Computed values

## Sc4InBiO (P21/m), Sb substituting for Sc (site 1 of 3), 1 in 16
HSE06 hybrid DFT results
density of states within about 0.4 eV of the Fermi energy: 0.587 states/eV per atom

## In2CrAlO6 (R3), Hg substituting for Al, 1 in 4
HSE06 hybrid DFT results
remark: doubtful: the run may have ended in a false, metastable or unconverged electronic or spin state
calculated largest E_g near the Fermi energy: 2.141 eV
calculated E_gap (HOMO-LUMO): 0.000 eV

## Mg₆TeSe₅ (C2/m, No. 12)
HSE06 hybrid DFT results
cell volume per atom: 21.4 A^3/atom

## SrGaSb (Pnma), (100) surface, 12.1 Å film
r2SCAN meta-GGA results
specific surface energy: 0.82 J m-2

## K₄PdP₂S₈ (P1̄, No. 2), oxygen substituting for sulfur (site 4 of 4), substituted fraction x = 1/16
DFT (PBEsol) results
substitution energy E_sub: -1.72 eV

## CrAl₄, (101)-oriented film, film thickness ca. 12 Å, Miller indices {215} in the underlying tetragonal lattice, Au substitution at the outermost Al positions
HSEsol results
density of states within about 0.2 eV of the Fermi energy: 0.321 states/eV per atom
spin polarisation in the vicinity of the Fermi level: -18.77 %
maximum local spin moment: 3.686 μB

## HfMoO4 (I41/amd)
PBEsol+DMFT results
max. long-lived d moment (PM state): 1.891 μB
max. d-shell μ_inst: 2.209 μB

## ZrTiSe₂Te₂, tantalum substituting for zirconium in a sheet, substituted fraction x = 1/12
DFT (PBEsol) results
calculated E_gap (HOMO-LUMO): 0.000 eV

## Ti₂C (I4₁/amd, No. 141), tin substituting for titanium, substituted fraction x = 1/16
TM results
density of states within about 0.4 eV of the Fermi energy: 0.556 states/eV per atom

## Sn3Ge3Se2Te4 (P1), Al substituting for Ge (site 3 of 3), 1 in 6
rVV10 results
cell length a: 4.338 angstrom
lattice parameter b: 7.479 angstrom
length of lattice vector c: 11.80 angstrom
⟨d_NN⟩ (dopant site, 6-fold coordination): 2.996 angstrom
relative variation of the volume per atom: -1.357 %

## Cr₂MnZnF₈ (C2/m, No. 12)
DFT (PBEsol) results
remark: not the ground state
ΔE_f: -2.18 eV/atom

## LaCoSb₂ (P4/nmm, No. 129), (1 0 0)-oriented surface, 4.3 Å thick film
WC results
maximum local spin moment: 0.000 μB

## IrPtGe₂ (P2₁/m, No. 11)
BLYP results
remark: doubtful: it includes the strain energy of another functional's geometry
ΔE_f: -0.27 eV/atom

## Co₃In₂O₈ (C2/m, No. 12), neutral indium interstitial, 26-atom supercell
r2SCAN meta-GGA results
largest displacement of a host atom: 2.421 angstrom

## Sr₃Pt₇Zn₂ (C2/m, No. 12), neutral platinum-on-zinc antisite defect, 48-atom supercell
SOGGA results
density of states within about 0.4 eV of the Fermi energy: 0.511 states/eV per atom

## TaAs₂ (I4/mmm, No. 139)
PET-OMat-S (machine-learned potential) results
remark: without LO-TO splitting
maximum zone-center phonon frequency (no LO-TO splitting): 199 cm⁻¹
measured: TaAs2 (monoclinic, C2/m): highest zone-centre phonon = 286.3 cm⁻¹ (single crystal, 10 K, polarized Raman scattering)

## Ta₂CN (P6̄m2, No. 187), titanium substituting for tantalum (site 1 of 4), doped with 4.17% titanium
PBEsol+DMFT results
max. long-lived d moment (PM state): 0.148 μB
max. d-shell μ_inst: 1.472 μB

## TiVInC (P3̄m1, No. 164)
r2SCAN meta-GGA results
cell length a: 3.079 angstrom
length of lattice vector c: 13.77 angstrom

## NaLiTe (P4/nmm), (100) surface, 9.0 Å film
HSE06 hybrid DFT results
calculated E_g^dir: 2.772 eV

## RbKAlF₅ (Pmmm, No. 47), neutral rubidium interstitial, 32-atom host supercell, chemical potentials taken from the elemental phases
vdW-DF3-opt1 results
remark: doubtful: it includes the strain energy of another functional's geometry
defect formation enthalpy ΔH_f: 0.76 eV

## Rb₅Cl₄I (C2/m, No. 12), (1 0 0)-oriented surface, 6.8 Å thick film
HSE06 hybrid DFT results
calculated E_g^dir: 4.208 eV

## KCrS2 (P-3m1), (11-20) surface, 3.6 Å film
r2SCAN meta-GGA results
specific surface energy: 0.50 J m-2

## SrPt4Ga2 (P42/mnm), (001) surface, 6.0 Å film
HSE06 hybrid DFT results
density of states within about 0.2 eV of the Fermi energy: 0.371 states/eV per atom

## Ta4Ga2N (Pbam), (100) surface, 7.2 Å film
DFT (PBEsol) results
E_vac − E_F: 4.48 eV